Calculated properties

compound & space group & system & measured & functional & remark & electron affinity [eV] \\
\hline
cesium lead bromide & Pnma & (0 1 0) slab, thickness t = 4.5 Å & - & revPBE & - & 2.56 \\
beta-NaFeO2-type lithium thiogallate & - & (1 1 0) slab, thickness t = 10.1 Å & - & DFT (PBEsol) & - & 3.39 \\
wurtzite SiGe & P63mc & (11-20) surface, 3.9 Å film, hydrogen-capped & - & DFT (PBE) & - & 2.57 \\
CuPt-ordered AlInP₂ & R3m & (11-20) slab, thickness t = 8.1 Å & - & PBE+D3 & - & 3.92 \\
gallium phosphide & - & (1 1 0) slab, thickness t = 9.6 Å & electron affinity = 3.74 eV ((110) face, photoemission ionisation energy less the band gap) & DFT (r2SCAN) & - & 4.36 \\
ZnMgTe₂ & R3m & (11-20) slab, thickness t = 8.8 Å & - & HSE06@PBE & - & 3.12 \\
Ge₂SSe & Pmc2₁ & freestanding sheet, layer count 2 & - & rev-vdW-DF2 & doubtful & 3.64 \\
wurtzite beryllium oxide & P6₃mc & (11-20) slab, thickness t = 10.8 Å & BeO (P63mc): electron affinity = 1.5 eV & PW91 & - & 1.35 \\
Mg₄SSe₃ & P-6m2 & (11-20) slab, thickness t = 11.1 Å & - & DFT (PBEsol) & - & 3.19 \\
SnGeS₂ & Pmc2₁ & freestanding sheet, layer count 1 & - & PBE0@PBE & doubtful & 3.04 \\
ZrHf₂S₄Te₂ & C2/m & freestanding sheet, layer count 2 & - & optB88-vdW & - & 5.20 \\
ZrHf₂S₂Se₄ & Cm & freestanding sheet, layer count 2 & - & rVV10 & - & 5.18 \\
Al₅P₃N₂ & R3m & (11-20) slab, thickness t = 7.2 Å & - & DFT (r2SCAN) & - & 3.76 \\
3R-molybdenum disulfide & - & freestanding sheet, layer count 4 & MoS2 (P63/mmc): electron affinity = 4 eV & r2SCAN+rVV10 & doubtful & 4.28 \\
GeSiO₄ & I4₁md & (1 1 0) slab, thickness t = 6.5 Å & - & SCAN & - & 5.38 \\
SnGe & F-43m & (110) surface, 4.4 Å film, hydrogen-capped & - & rev-vdW-DF2 & - & 3.75 \\
indium bismuthide & F-43m & (1 1 0) slab, thickness t = 9.7 Å & - & DFT (PBE) & - & 3.98 \\
Al₃In₂As₅ & Imm2 & (1 0 0) slab, thickness t = 4.1 Å & - & PBE0@PBE & - & 3.11 \\
Bi₅SbTe₉ & Cm & freestanding sheet, layer count 1 & - & r2SCAN+D4 & - & 4.29 \\
Sb₂SeTe₂ & R3m & freestanding sheet, layer count 3 & - & PBEsol+D3(BJ) & doubtful & 4.19 \\
aluminum selenide & Cc & (0 1 0) slab, thickness t = 6.7 Å & - & PBE0@PBE & - & 3.11 \\
ilmenite magnesium metastannate & - & (11-20) slab, thickness t = 10.7 Å & - & revPBE+D3(BJ) & - & 5.13 \\
scheelite-type lead molybdate & - & (0 0 1) slab, thickness t = 6.2 Å & - & HSE06@PBE & - & 3.54 \\
C₂Si & P3m1 & (11-20) slab, thickness t = 5.9 Å & - & HSE03 & - & 4.51 \\
potassium nitrate phase IV & - & (0 1 0) slab, thickness t = 7.9 Å & - & PBEsol+D3 & - & 3.53 \\
GaAl4As4Sb & R3m & (11-20) surface, 8.2 Å film & - & DFT (PBE) & - & 4.20 \\
MgZn3O4 & P3m1 & (11-20) surface, 8.1 Å film & - & PBEsol+D3(BJ) & - & 4.30 \\
Ga₂AsSb & P3m1 & (11-20) slab, thickness t = 6.3 Å & - & DFT (r2SCAN) & - & 4.53 \\
MoWSe₄ & - & neutral Mo vacancy (V_Mo) in a sheet, simulation box of 36 atoms & - & DFT (PBEsol) & - & 4.89 \\
Ge₅SiP₆ & Cm & freestanding sheet, layer count 2 & - & PBE+D3 & - & 4.17 \\
LiRbF₂ & C2/c & (0 0 1) slab, thickness t = 7.7 Å & - & HSE06@PBE & - & 0.76 \\
wurtzite AlN & P63mc & (10-10) surface, 13.6 Å film & AlN (P63mc): electron affinity = 1.9 eV & DFT (PBE) & - & 2.95 \\